Simulation summary

| compound | space group | system | theory | result | lab value |
|---|---|---|---|---|---|
| Co2PtNi | I4/mmm | - | r²SCAN | unit cell dimension a 3.592 Å; lattice constant c 7.464 Å; density 12.81 g/cm^3; mean nearest-neighbour (NN) spacing 2.540 Å; shortest Ni nearest-neighbour distance 2.540 Å; longest center-to-vertex distance in the Ni coordination polyhedron 2.590 Å | - |
| orthorhombic InGaO3 | Cmc2_1, #36 | -0.75% [100] uniaxial strain | r²SCAN+D3(BJ) | unit cell dimension a 3.235 Å; lattice parameter b 14.79 Å; lattice constant c 5.150 Å; density 6.268 g/cm^3; mean nearest-neighbour (NN) spacing 1.908 Å; shortest Ga nearest-neighbour distance 1.804 Å | - |
| tetragonal Rb2SeCl4IBr | I4mm, #107 | - | r²SCAN | unit cell dimension a 7.490 Å; lattice constant c 10.26 Å; density 3.452 g/cm^3; mean nearest-neighbour (NN) spacing 2.760 Å; shortest Se nearest-neighbour distance 2.424 Å; longest center-to-vertex distance in the Se coordination polyhedron 2.761 Å | - |
| orthorhombic PbSnSeTe | Amm2, #38 | +2% isotropic strain within the (010) plane | r²SCAN+rVV10 | unit cell dimension a 4.566 Å; lattice parameter b 4.346 Å; lattice constant c 12.45 Å; density 7.159 g/cm^3; mean nearest-neighbour (NN) spacing 2.874 Å; shortest Se nearest-neighbour distance 2.687 Å | - |
| tetragonal ZrAuAg2 | I-4m2, #119 | - | r²SCAN | unit cell dimension a 4.460 Å; lattice constant c 7.373 Å; density 11.41 g/cm^3; mean nearest-neighbour (NN) spacing 2.893 Å | - |
| rhombohedral Ga3AlP2As2 | R3m, #160 | +3% isotropic strain within the (11-20) plane | r²SCAN | unit cell dimension a 4.010 Å; lattice constant c 39.70 Å; density 4.127 g/cm^3; mean nearest-neighbour (NN) spacing 2.426 Å; shortest Al nearest-neighbour distance 2.423 Å; longest center-to-vertex distance in the Al coordination polyhedron 2.476 Å | - |
| RbK2I3 | P-3m1 | - | HSE06 | unit cell dimension a 5.123 Å; lattice constant c 12.56 Å; density 3.166 g/cm^3; mean nearest-neighbour (NN) spacing 3.606 Å | - |
| SnGeO4 | I41md | - | r²SCAN | unit cell dimension a 6.506 Å; lattice constant c 6.074 Å; density 6.596 g/cm^3; mean nearest-neighbour (NN) spacing 1.906 Å | - |
| tetragonal CuGaI4 | I-4, #82 | - | HSE06 | unit cell dimension a 6.539 Å; lattice constant c 11.33 Å; density 4.395 g/cm^3; mean nearest-neighbour (NN) spacing 2.587 Å; shortest Ga nearest-neighbour distance 2.576 Å; longest center-to-vertex distance in the Ga coordination polyhedron 2.576 Å | a = 6.123, c = 11.497 Å (diffraction) |
| orthorhombic HfNi2Si2 | Fmmm, #69 | - | PBEsol | unit cell dimension a 5.248 Å; lattice parameter b 5.251 Å; lattice constant c 9.598 Å; density 8.841 g/cm^3; mean nearest-neighbour (NN) spacing 2.365 Å; mean Hf–neighbor distance (16 nearest neighbors) 2.949 Å | - |
| monoclinic Na6Al2As3P | Cm, #8 | - | r²SCAN | unit cell dimension a 15.13 Å; lattice parameter b 6.121 Å; lattice constant c 6.859 Å; density 2.623 g/cm^3; mean nearest-neighbour (NN) spacing 2.677 Å; β (conventional cell) 116.8 degrees | - |
| monoclinic AlGaTe3 | Cc, #9 | -2% isotropic strain within the (100) plane | HSE06 | unit cell dimension a 7.449 Å; lattice parameter b 12.41 Å; lattice constant c 7.276 Å; density 5.070 g/cm^3; mean nearest-neighbour (NN) spacing 2.583 Å; shortest Te nearest-neighbour distance 2.542 Å | - |